According to GGA-PBEsol, YSn [P21/m, monoclinic] has a volume per atom of 27 Å³/atom.
At the r²SCAN level, ScZrSnC [P-6m2, hexagonal] shows a volume per atom of 18 Å³/atom.
At the r²SCAN+D3(BJ) level, Ca6SnO8 [Fm-3m] (at 4.5 GPa) shows a volume per atom of 14 Å³/atom.
According to MACE-MPA-0 (machine-learned potential), BaCd2O3 [Immm, orthorhombic] has a volume per atom of 17 Å³/atom.
At the GFN1-xTB (tight binding) level, rhombohedral Bi2Te3 (at 1.5 GPa) shows a volume per atom of 30 Å³/atom. In the lab, Bi2Te3 (R-3m) at ambient pressure shows a volume of 33.95 Å³/atom (diffraction).
According to r²SCAN, SrPd2P2 [P4/mmm, tetragonal] has a volume per atom of 18 Å³/atom. In experiments on SrPd2P2 (I4/mmm), the volume is 17.48 Å³/atom (diffraction).
At the GGA-PBEsol level, RaAuSeF [P4/nmm, tetragonal] shows a volume per atom of 22 Å³/atom.
According to mBEEF, K2YBiSe2S2 [P2/m, monoclinic] has a volume per atom of 29 Å³/atom.